| Compound | Space group | Method | Result | experimental value |
|---|---|---|---|---|
| BaVO3F | Pnma, no. 62 | a learned potential, harmonic, on a structure that the potential relaxed and DFT didn't | frequency of the softest zone-centre optic mode with a machine-learning interatomic potential (negative when imaginary) 37 cm-1; highest Γ-point phonon frequency without LO-TO splitting (machine-learning potential) 940 cm-1; lowest cell-doubling zone-boundary phonon frequency (MLIP, imaginary modes shown as negative) 26 cm-1; maximum phonon frequency (machine-learning potential) 979 cm-1; ⟨ω_ph⟩ (ML potential) 343 cm-1; first phononic band gap edge ratio from a machine-learned interatomic potential (upper/lower, 1 when there is no gap) 1.16 | - |
| Rb4MnZr2Cl12 | R-3m | r2SCAN+rVV10 | computed VBM–CBM gap 0.56 eV | - |
| TlSnCl3 | Cmc21, no. 36 | r2SCAN+rVV10 | mass per unit volume 4.86 g/cc; decomposition energy (negative if stable) 30 meV per atom; atomization energy per atom 3.16 eV per atom | - |
| Y3CuO6 | P-1 | r2SCAN+rVV10 | computed direct gap E_g^dir 1.34 eV | - |
| Li2BaSnS4 | I-42m, no. 121 | HSE | computed direct gap E_g^dir 3.58 eV | band gap 3.07 eV (powder) |
| KCu3Se2 | C2/m, no. 12 | r²SCAN | mass per unit volume 5.47 g/cc; atomization energy per atom 3.45 eV per atom | - |
| TlOCN | Ima2 | r²SCAN | clamped-ion dielectric permittivity ε(∞) 3.71 | - |
| Cs6PtO2 | P-31m, no. 162 | r2SCAN+rVV10 | mass per unit volume 5.06 g/cc; decomposition energy (negative if stable) 67 meV per atom; atomization energy per atom 2.61 eV per atom | - |